DFT results

| Crystal | Space group | System | Method | Atomic volume [Å³ per atom] | measured |
|---|---|---|---|---|---|
| ordered Sb0.5As2.5Ga2 | I-4 | - | DFT-PBEsol | 24.7 | - |
| HfSiC2 | R3m | - | PET-OMat-S (machine-learned potential) | 13.3 | - |
| aluminum antimonide | - | - | SevenNet-0 (machine-learned potential) | 30.2 | volume = 28.86 Å³/atom (diffraction) |
| Al4NPSb2 | R3m | at a pressure of 1 GPa | DFT-PBE | 22.2 | - |